{"compound": "PtFeTi2Sb2", "space_group": "I-42d", "system": "Pt vacancy (VPt), at the chemical potential limit most favorable to the defect", "method": "r2SCAN with HSE06 band edges", "remark": "further charges may be stable", "formation energy at the VBM for charge state 0 [eV]": 1.07, "formation energy at the VBM for charge state -1 [eV]": 2.40, "formation energy at the VBM for charge state -2 [eV]": 3.53}
{"compound": "CdxZn1−xSe (x = 0.5)", "space_group": "P63mc", "system": "random-alloy phase", "method": "r2SCAN+rVV10", "average volume per atom [Å3/atom]": 25}
{"compound": "Nb3HfO6", "space_group": "R-3", "system": "O vacancy (VO), 18f site at (0.02, 0.2, 0.67)", "method": "r2SCAN with HSE06 band edges", "remark": "further charges may be stable", "N_unpaired (q = 0)": 0.00, "N_unpaired (q = -1)": 1, "N_unpaired (q = -2)": 0.00}
{"compound": "SrAl2O4", "space_group": "C2", "system": "(100) surface, ending in Al2O2 over O, from the bulk band edges", "method": "r²SCAN", "electron affinity χ [eV]": 2.4}
{"compound": "WYN2(112) surface", "space_group": "Pnma", "system": "outermost layer N, subsurface N and YW", "method": "r²SCAN", "surface energy [J/m2]": 1.9}
{"compound": "zirconium(IV) molybdate", "space_group": "C2/m", "system": "H at an interstitial site (H_i)", "method": "HSE06", "remark": "further charges may be stable", "ε(0/+) − E_v [eV]": 3.60, "E_c − ε(0/+) [eV]": 0.83, "ε(−/0) − E_v [eV]": 4.16, "E_c − ε(−/0) [eV]": 0.27}
{"compound": "GaCu3La2(010) surface", "space_group": "Fmmm", "system": "outermost layer LaCu2, subsurface LaCuGa", "method": "r²SCAN", "workfunction [eV]": 3.2}
{"compound": "Ca(CuxRh1−x)2Si2 (x = 0.75)", "space_group": "I4/mmm", "system": "random-alloy phase", "method": "r²SCAN", "E_mix [meV atom⁻¹]": 25.3, "enthalpic interaction parameter [eV per shared site]": 0.337, "density ρ [g cm⁻³]": 4.97, "unit-cell volume increase over the Vegard value [%]": 0.3}
{"compound": "tetragonal strontium magnesium molybdenum oxide", "system": "Sr antisite on the Mg site (SrMg), at the chemical potential limit most favorable to the defect", "method": "r2SCAN with HSE06 band edges", "defect formation energy with E_F halfway between the VBM and CBM [eV]": 2.35}
{"compound": "calcium molybdenum oxide(001) surface", "space_group": "C2/m", "system": "outermost layer O, subsurface Mo, from the bulk band edges", "method": "r²SCAN", "E_vac − E_VBM [eV]": 8.2}
{"compound": "RuMg2Er2(101) surface", "space_group": "I4/mmm", "system": "outermost layer half a layer of Ru, subsurface Mg", "method": "r²SCAN", "perpendicular relaxation of the outermost ruthenium atoms away from the slab's central plane [angstrom]": -0.49}
{"compound": "ZrGeTe4", "space_group": "Cmc21", "system": "H at an interstitial site (H_i)", "method": "r2SCAN+rVV10 with HSE06 band edges", "ε(−/+) − E_v [eV]": 0.22, "E_c − ε(−/+) [eV]": 0.53}
{"compound": "Nb4CsBr11", "space_group": "Pmma", "system": "S replacing Br (SBr), Wyckoff position 4j (0.09, 0.5, 0.22)", "method": "r2SCAN+rVV10 with HSE06 band edges", "emission FWHM at 300 K for hole capture in charge state -1 [eV]": 0.29}
{"compound": "Cs2PoI6(111) surface", "space_group": "Fm-3m", "system": "outermost layer CsI3, subsurface Po, from the bulk band edges", "method": "r2SCAN+rVV10", "E_vac − E_VBM [eV]": 6.0}
{"compound": "orthorhombic calcium ferrate(IV)", "experimental value": "ordered moment 3.5 μB (for Fe, the larger of two Fe moments, in a spiral model, at 15 K, by neutron diffraction, on a powder)", "method": "r²SCAN", "magnetic moment on the iron atom [Bohr magnetons]": 3.15}
{"compound": "CdErCsTe3", "space_group": "Cmcm", "system": "Mg replacing Er (MgEr)", "method": "r2SCAN+rVV10 with HSE06 band edges", "remark": "further charges may be stable", "no-phonon line energy for electron trapping by the defect in charge state 0 [eV]": 1.83, "lattice relaxation energy for electron capture by the 0 charge state [eV]": 0.79, "mean phonon energy ħω for electron capture at q = 0 [meV]": 14, "lower limit on the Huang–Rhys factor for electron capture by a center of charge 0": 58.6, "classical electron capture barrier for charge state 0 [eV]": 0.34, "peak emission energy E_em for electron capture at charge 0 (if radiative) [eV]": 1.04}